| compound | symmetry | case | functional | remark | result | measured |
|---|---|---|---|---|---|---|
| chalcopyrite ZnSiP2 | I-42d | - | r2SCAN | - | volume per atom 19 Å^3/atom | - |
| tetragonal Mn3PtAs | P-4m2 | - | PBEsol | - | formation energy from the elements 0.3 eV per atom | - |
| hexagonal copper(II) sulphide | P6_3mc | - | PET-OMat-S (machine-learned potential) | - | volume per atom 18 Å^3/atom | CuS (P63/mmc): volume 17.04 Å³/atom (diffraction) |
| tetragonal GeSi4 | I-4m2 | pressurized to 1.5 GPa | DD-PBE0 | - | calculated E_g 0.9 eV | Si0.8Ge0.2 (alloy, amorphous): optical gap 1.62 eV (film, hydrogenated (a-Si1-xGex:H), glow discharge) |
| Ir6SiGe | I-42m | - | PBEsol | - | volume per atom 14 Å^3/atom | - |
| hexagonal Ta2CSb | P6_3/mmc | - | LDA | - | volume per atom 15 Å^3/atom | - |
| tetragonal Cs5AuO2Te | P4/mmm | - | PBEsol+U | doubtful | hole effective mass (harmonic mean over directions) 1.665 m_0 | - |
| orthorhombic Rh2Ni2Mg3In | Fmmm | biaxial ε_∥ = -3%, (100) plane | PET-MAD-S 1.6 (machine-learned potential) | - | volume per atom 14 Å^3/atom | - |
| monoclinic Ga2B2NAs3 | Cm | - | r2SCAN | - | wavenumber of the lowest-lying optical phonon at the Brillouin zone centre (negative if imaginary) -581.9 cm-1 | - |
| Au2SnSTe2 | P3m1 | - | rev-vdW-DF2 | without LO-TO splitting | ω_max(Γ) 168 cm-1 | - |
| Pb2SnS2Se | P3m1 | - | PBEsol | - | lattice parameter a 4.179 angstrom; lattice constant c 10.25 angstrom; ρ_calc 7.240 g cm⁻³; average nearest-neighbor distance ⟨d_NN⟩ 2.927 angstrom | - |
| InGa3P2Sb2 | Pm | - | HSEsol | without LO-TO splitting | ω_max(Γ) 347 cm-1 | - |
| Ag8Al | I4/mmm | -3% biaxial strain in the (110) plane | SevenNet-l3i5 (machine-learned potential) | - | volume per atom 17 Å^3/atom | - |
| rhombohedral In3Ga2P2Sb3 | R3m | - | SOGGA | - | wavenumber of the lowest-lying optical phonon at the Brillouin zone centre (negative if imaginary) 26.12 cm-1 | - |
| tetragonal Ba5La | P4/mmm | - | PET-MAD-S 1.6 (machine-learned potential) | - | volume per atom 56 Å^3/atom | - |
| trigonal Sc2HfN3 | P-3m1 | - | HSE06 | - | bulk modulus B_0 236 GPa | - |